Computed values

When CaCu5-type YFe5 is calculated with r²SCAN, the E_f is 0.0 eV/atom. When Ag2SnBr2F4 (I4/mmm) is calculated with r2SCAN+rVV10, the volume is 20 A^3/atom. We ran GGA-PBE on zirconium monoarsenide (P63/mmc) and found that its volume is 21 A^3/atom. We ran HSE on Rb2NbBr6Cl (Fd-3m) and found that its computed band gap E_g is 2.5 eV. When Cr3VO6 (R3) is calculated with r2SCAN+U, the bulk modulus K is 231 GPa. When MnPdAu (P4/nmm) is calculated with r²SCAN, the volume is 16 A^3/atom. When TiRhGe (F-43m) is calculated with r²SCAN, the ρ is 7.27 g/cm^3, the atomisation energy per atom is 5.36 eV/atom and the DOS at E_F is 1.001 per eV per atom. We ran HSE on thallium(I) fluoride (I4/m) and found that its computed direct band gap is 3.75 eV. We ran r2SCAN+rVV10 on CsPd2AuSe4 (Cmmm) and found that its magnetization M is 0.0 μ_B/atom. We ran r2SCANh on Li3TlO2 (C2) and found that its E_f is -1.6 eV/atom. When KGaO2 (I-42d) is calculated with r²SCAN, the magnetization M is 0.0 μ_B/atom. We ran GGA-PBE on magnesium thioaluminate (I-4) and found that its computed band gap E_g is 3.5 eV. As measured, MgAl2S4 (Pnma) has an optical gap of 4.33 eV (at 13 K, by optical absorption, on a single crystal). When Ba3AsI3 (R3c) is calculated with r2SCAN+rVV10, the magnetization M is 0.0 μ_B/atom. When 2H-WSe2 (P63/mmc) is calculated with rev-vdW-DF2, the volume is 21 A^3/atom. As measured, WSe2 (P63/mmc) has a volume of 20.26 Å³/atom (diffraction). When CrPCl8 (C2/c) is calculated with r2SCAN+rVV10, the E_f is -1.1 eV/atom. We ran r²SCAN on LiCaP (F-43m) and found that its ρ is 2.27 g/cm^3 and its atomisation energy per atom is 3.29 eV/atom. When pyrite iridium dioxide is calculated with GGA-PBE, the shear modulus G is 142 GPa and the modulus of elasticity in tension is 366 GPa. We ran optB86b-vdW on Th2N2Te (I4/mmm) and found that its volume is 22 A^3/atom. In the lab, it shows a volume of 21.81 Å³/atom (diffraction). When LiBePO4 (Pna21) is calculated with r²SCAN, the E_f is -2.7 eV/atom. We ran GGA-PBE on MoOs2Zn (Fm-3m) (non-spin-polarized) and found that its bulk modulus K is 277 GPa. We ran GGA-PBE on Rb3Mn2Ge2O8 (P1) and found that its volume is 18 A^3/atom. When GdCr2GaGe (I4mm) is calculated with r²SCAN, the E_f is -0.4 eV/atom. We ran r²SCAN on YPtSi (P-6m2) and found that its volume is 20 A^3/atom. When Ni4ZnIn (Amm2) is calculated with r²SCAN, the volume is 12 A^3/atom. We ran r²SCAN on GdTi2Os4B (P2/m) and found that its E_f is -0.5 eV/atom. We ran r²SCAN on MnRhSn (P63/mmc) and found that its E_f is -0.4 eV/atom. We ran r2SCAN+rVV10 on CaZnSn (P63mc) and found that its shear modulus G is 44 GPa and its modulus of elasticity in tension is 104 GPa. We ran r2SCAN+U on Cs2NiPdF6 (I4/mmm) and found that its E_f is -2.3 eV/atom. When (H3O)Rb2(HSO4)(SO4)·H2O (P1) is calculated with r²SCAN, the volume is 15 A^3/atom. When CdPbPo2 (P212121) is calculated with r2SCAN+rVV10, the volume is 35 A^3/atom. We ran r2SCAN linear response on LaAcNi2O5 (P4/mmm) and found that its magnon bandwidth from linear-response theory is 209 meV, its Weiss constant θ from linear-response J_ij is -712 K and its spin-wave velocity (linear response) is 69.7 km s⁻¹. When Lu2MgZrO6 (Cmc21) is calculated with HSE, the computed band gap E_g is 5.7 eV.